DFT results

Calculations on Na₂CdGeO₄ (No. 82) with hybrid DFT (HSE06) yield a formation energy per atom of -1.68 eV per atom.
Calculations on double perovskite La₂ZnIrO₆ (7.5 GPa) with optB88-vdW yield a DOS near EF (about ±0.4 eV) of 0.529 states/eV per atom, a spin polarization P close to the Fermi level of -26.40 % and a highest spin magnetic moment among all atomic sites of 0.486 Bohr magnetons. As measured, La2ZnIrO6 (monoclinic double perovskite, P21/c) at ambient pressure has an ordered moment of 0.87 μB (for Ir, 1.8 K, neutron powder diffraction).
Calculations on C₈H₄Br₂O₂ (No. 15) with DFT (LDA) yield a formation energy per atom of -0.16 eV per atom.
With PET-OMat-S (machine-learned potential), we obtain for CaBeSe2 (I-42d) a lowest q = 0 optical phonon frequency ν_opt (minus sign if imaginary) of 50.00 cm^-1.
With HSE06+BSE, we obtain for Be₂Si₂PAs₃ (No. 5) a median energy of optical transitions of 4.662 eV.
With DFT (PBEsol), we obtain for FeRhNi₆ (No. 69) a volume of 11.0 Å³/atom.
Calculations on HfMoNb (No. 129) with DFT (LDA) yield a DOS near EF (about ±0.2 eV) of 1.250 states/eV per atom.
With hybrid DFT (HSE06), we obtain for Na3MnCl5 (I4/mcm) a volume of 24.9 Å³/atom.
Calculations on chalcopyrite CdSiAs₂ (No. 122) with DFT (PBEsol) yield a second-order elastic constant C13 of 54.18 GPa, a second-order elastic constant C33 of 86.87 GPa, a second-order elastic constant C44 of 44.07 GPa, a ν (Hill average) of 0.292, a longitudinal sound velocity vl (polycrystalline) of 4.657 km s⁻¹ and a transverse elastic wave velocity in the polycrystal of 2.523 km s⁻¹.
With DFT (LDA), we obtain for PtNiCu3Al5 (Cm) (remark: doubtful: it includes the strain energy of another functional's geometry) a formation energy per atom of -0.48 eV per atom.
Calculations on Pt₃AgCu₄ (No. 25) (-3% strain along [010], no Poisson relaxation) with DFT (PBEsol) yield a DOS near EF (about ±0.2 eV) of 0.481 states/eV per atom, an E_strain of 9.004 meV atom⁻¹ and an applied uniaxial stress (σ > 0 for tension) of -7.375 GPa.
With MACE-MPA-0+D3(BJ) (machine-learned potential), we obtain for Li₃ReO₄ (No. 44) a formation energy per atom of -1.82 eV per atom.
With BEEF-vdW, we obtain for C₂₄H₁₂Cl₄N₄O₂S₈ (No. 2) (3 GPa) a DOS near EF (about ±0.4 eV) of 0.071 states/eV per atom.
With Stillinger-Weber (force field), we obtain for Cd₃HgSSe₃ (No. 6) a compression modulus of 55 GPa.
Calculations on Ta₅Nb₃Mn₄In₄ (No. 107) (5 GPa) with SevenNet-0 (machine-learned potential) yield a volume of 16.8 Å³/atom.
With DFT (PBEsol), we obtain for AgGaSe₂ (No. 156) a calculated band gap Eg of 0.00 eV. In the lab, AgGaSe2 (I-42d) shows a band gap of 1.79 eV (single crystal, 80 K, optical absorption edge).
With DFT (LDA), we obtain for YF₃ (No. 59) (remark: doubtful) a hole conductivity effective mass (directional harmonic mean) of 1.783 m_e.
Calculations on AgCuS (Ima2) with r2SCAN+D3(BJ) yield a calculated density of 6.027 g/cc, a ⟨dNN⟩ of 2.282 Å, an a-axis lattice constant of 7.605 Å, a b-axis lattice constant of 8.033 Å, a lattice constant c of 7.341 Å and a ⟨dNN⟩ (Cu site, 2-fold coordination) of 2.227 Å. Experimentally, AgCuS (stromeyerite, Cmcm) has a density of 6.26 g/cm³.
Calculations on TiLiAu (No. 107) (lattice parameters set to TiPdAu values) with DFT (r2SCAN) yield a DOS near EF (about ±0.2 eV) of 0.586 states/eV per atom, an average Fermi velocity of 3.330 10⁵ m/s, a spin polarization P close to the Fermi level of 37.34 % and a highest spin magnetic moment among all atomic sites of 0.725 Bohr magnetons.
With DFT (PBEsol), we obtain for La3TiAl2O9 (P-3m1) (+3% biaxial strain in the (11-20) plane) a DOS near EF (about ±0.4 eV) of 0.301 states/eV per atom, a spin polarization P close to the Fermi level of 45.31 %, a highest spin magnetic moment among all atomic sites of 0.571 Bohr magnetons, an E_strain of 18.74 meV atom⁻¹ and an avg. in-plane stress (+ = tension) of 9.379 GPa.
Calculations on Gd₂CoAl₄Si₂ (No. 139) with DFT (PBEsol) yield a volume of 17.8 Å³/atom.
With mBEEF, we obtain for PdNi (No. 63) (ferromagnetic order) a calculated band gap Eg of 0.00 eV.
Calculations on GeCl₃ (No. 148) (3 GPa) with PBEsol0 yield an energy at which optical absorption first reaches 10 per micrometre of 5.713 eV and an imaginary refractive index (589 nm) of 0.000.
With DFT (r2SCAN), we obtain for α-cristobalite SiO2 (P41212) (+3% shear strain between [001] and [110]) a hole conductivity effective mass (directional harmonic mean) of 1.876 m_e, an E_strain of 3.106 meV atom⁻¹ and a σ_shear of 2.274 GPa.
With PET-MAD-S 1.6 (machine-learned potential), we obtain for BaSiF6 (R-3) (remark: without LO-TO splitting) a highest phonon wavenumber at q = 0 (without LO–TO splitting) of 740 cm^-1.
Calculations on AgIn₄ (No. 88) with DFT (r2SCAN) yield a DOS near EF (about ±0.2 eV) of 0.424 states/eV per atom.
Calculations on Y₃GaSe₂ (No. 71) (6 GPa) with DFT (r2SCAN) yield an a-axis lattice constant of 3.910 Å, a b-axis lattice constant of 5.686 Å, a lattice constant c of 12.39 Å, a calculated density of 5.962 g/cc, a ⟨dNN⟩ of 2.835 Å and a shortest Se–neighbor distance in the first coordination shell of 2.841 Å.
Calculations on Ba3Si2Ge2 (Immm) with DFT (r2SCAN) (remark: without LO-TO splitting) yield a highest phonon wavenumber at q = 0 (without LO–TO splitting) of 379 cm^-1.
Calculations on hexagonal Sb₂Te (No. 164) with vdW-DF-cx yield a DOS near EF (about ±0.2 eV) of 0.066 states/eV per atom.
Calculations on ZnSnBi₂ (No. 122) with DFT (r2SCAN) yield a formation energy per atom of 0.05 eV per atom.
Calculations on Cu₂In₂SnSb (No. 160) with optB86b-vdW yield a volume of 22.0 Å³/atom.
With DFT (PBEsol), we obtain for SrZrSb (No. 139) a DOS near EF (about ±0.2 eV) of 0.922 states/eV per atom.